Calculated properties

- Sn4S3Se4Te in R3m, neutral S vacancy, 24-atom cell, from the pure elements: PET-MAD-S 1.6 (machine-learned potential) (remark: doubtful) ΔE$_{f}$ 1.50 eV
- BaZrO3 in R-3c, (11-20) surface, 5.9 Å film: HISS calculated VBM–CBM gap 5.37 eV; vs measured: bulk BaZrO3 (cubic perovskite, Pm-3m): band gap 5.3 eV
- InAl$_{3}$BAs$_{5}$ (11$\bar{2}$0) surface in R3m, 7.9 Å thick film: r2SCAN conduction band minimum below the vacuum level 4.08 eV
- Au$_{2}$Ag$_{7}$ in P$\bar{3}$1m, Ni replacing Au, 16.7% Ni substitution: HSE06 (remark: doubtful) density of states within about 0.4 eV of the Fermi energy 0.235 states/eV per atom
- ScAgTe2 in P-421m, (001) surface, 13.7 Å film: HSE06 average nearest-neighbor distance 2.823 Å, geometric slab thickness excluding atomic radii 11.78 Å, separation of the closest pair of atoms 2.773 Å
- Mg$_{2}$InBi (100) surface in Pmmn, 10.5 Å thick film: PBEsol+D3(BJ) (remark: doubtful: it includes the strain energy of another functional's geometry) specific surface energy 0.71 J/m2
- HfPtS2Se2 in P-3m1, Br substituting for Se, 1 in 8: r2SCAN max. atomic spin moment m$_{s}$ 0.102 μB
- Mg2Sc4Sn3Si in Amm2: PET-OMat-S (machine-learned potential) bulk modulus K 71 GPa
- Cd$_{3}$Se$_{2}$Te in Fdd2, neutral vacant Cd site (site 3 of 3), 24-atom simulation cell: LDA (remark: doubtful) net spin magnetization integrated over the cell 0.324 μB, max. atomic spin moment m$_{s}$ 0.113 μB
- Y3PbC in Pm-3m: r2SCAN a 4.910 Å
- Sc$_{2}$SeS (11$\bar{2}$0) surface in R3m, 7.3 Å thick film: r2SCAN density of states within about 0.2 eV of the Fermi energy 0.659 states/eV per atom
- Mg$_{6}$RhBi$_{2}$ in P$\bar{6}$2m: HSE03 calculated VBM–CBM gap 0.00 eV
- kotulskite (PdTe) in P63/mmc: HSE06 density of states within about 0.2 eV of the Fermi energy 0.438 states/eV per atom, ⟨v$_{F}$⟩ 6.843 10⁵ m/s
- Pb$_{4}$CdTe$_{5}$ in Immm: MACE-MPA-0 (machine-learned potential) formation energy -0.40 eV atom⁻¹
- BaAu$_{2}$SnSb in I$\bar{4}$m2, neutral antisite Sb on the Sn sublattice, 25-atom cell, chemical potentials of the pure elements: PBEsol ΔE$_{f}$ 0.14 eV
- Y$_{6}$Si$_{2}$SbTe$_{3}$ in P$\bar{1}$, neutral antisite Sb on the Te sublattice (site 1 of 2), 36-atom cell, chemical potentials of the pure elements: HSE06 (remark: doubtful: it includes the strain energy of another functional's geometry) ΔE$_{f}$ 0.65 eV
- CdZnSeTe in P1, neutral vacant Te site (site 1 of 4), 32-atom cell, chemical potentials of the pure elements: PET-OMAD-S (machine-learned potential) ΔE$_{f}$ 2.62 eV
- Heusler MnRu$_{2}$Sb: revTPSS density of states within about 0.4 eV of the Fermi energy 0.560 states/eV per atom, spin polarization ratio near the Fermi energy 90.15 %, max. atomic spin moment m$_{s}$ 3.492 μB; vs measured: ordered moment 4.4 μB (for Mn, neutron diffraction)
- Ba$_{4}$Sr$_{3}$MgSi$_{4}$ in Pm: r2SCAN ρ$_{calc}$ 3.849 g/cc, average nearest-neighbor distance 3.207 Å, a 8.486 Å, b 5.100 Å, cell length c 9.464 Å, conventional unit-cell parameter β 91.66 deg
- Cs$_{2}$Al$_{2}$P$_{2}$O$_{9}$ in P$\bar{1}$, neutral vacant Al site, 45-atom simulation cell: BLYP (remark: doubtful: the moment doesn't fit the electron count, so bands are partly filled on this k-mesh) calculated largest eigenvalue gap in the neighborhood of the Fermi level 4.651 eV, calculated energy gap between occupied and unoccupied states 0.000 eV
- face-centered cubic Co, substitutional Sb atom, on 1 of 27 sublattice sites: HSE06 density of states within about 0.4 eV of the Fermi energy 0.408 states/eV per atom, spin polarization ratio near the Fermi energy -39.42 %, net spin magnetization integrated over the cell 48.27 μB, max. atomic spin moment m$_{s}$ 1.997 μB
- Mg$_{6}$Ga$_{5}$Al in Immm, neutral vacant Ga site (site 3 of 3), 36-atom cell, chemical potentials of the pure elements: HSE06 (remark: doubtful: it includes the strain energy of another functional's geometry) ΔE$_{f}$ 1.03 eV
- Li$_{2}$SrAg$_{2}$P$_{2}$ (10$\bar{1}$1) surface in R$\bar{3}$m, 7.4 Å thick film: rev-vdW-DF2 (remark: doubtful: it includes the strain energy of another functional's geometry) specific surface energy 1.11 J/m2
- CaHfN$_{2}$ in R$\bar{3}$m: PBEsol elastic stiffness c44 124.4 GPa, Hill-averaged Poisson ratio 0.194, polycrystalline longitudinal sound velocity 6.786 km s⁻¹, transverse elastic wave velocity in the polycrystal 4.181 km s⁻¹, θ$_{D}$^el 588.2 K
- MnFeAl$_{2}$ (110) surface in Cmcm, 4.1 Å thick film: r2SCAN (remark: doubtful: it includes the strain energy of another functional's geometry) specific surface energy 1.48 J/m2
- Ca$_{3}$C$_{3}$Cl$_{2}$ in Cmcm, B replacing C (4-fold site), 8.33% B substitution: HSE12 (remark: doubtful: a hybrid seldom loses a moment, so this one has probably kept a false state from its start) calculated largest eigenvalue gap in the neighborhood of the Fermi level 1.849 eV, calculated energy gap between occupied and unoccupied states 0.000 eV, net spin magnetization integrated over the cell 0.000 μB, max. atomic spin moment m$_{s}$ 0.000 μB
- Ni$_{3}$GeSe$_{4}$ (100) surface in I$\bar{4}$2m, 13.4 Å thick film: HISS density of states within about 0.2 eV of the Fermi energy 0.442 states/eV per atom
- Ag$_{5}$Al$_{2}$ in P$\bar{1}$, Ga replacing Al, on 1 of 8 sublattice sites: HSE06 density of states within about 0.4 eV of the Fermi energy 0.242 states/eV per atom
- Ta$_{5}$Nb$_{3}$Co in Imm2: PET-OMat-S (machine-learned potential) average volume per atom 17.4 Å³ per atom
- Ca$_{2}$AgZn$_{4}$Ge$_{3}$ in P$\bar{4}$m2, neutral vacant Ca site, 30-atom simulation cell: PBEsol density of states within about 0.4 eV of the Fermi energy 0.304 states/eV per atom
- NiAlNO in P4/nmm, (101) surface, 15.6 Å film: GAM (remark: doubtful: it includes the strain energy of another functional's geometry) specific surface energy 0.62 J/m2
- Ta$_{4}$Ir (110) surface in I4/m, 10.1 Å thick film: HLE17 calculated VBM–CBM gap 0.00 eV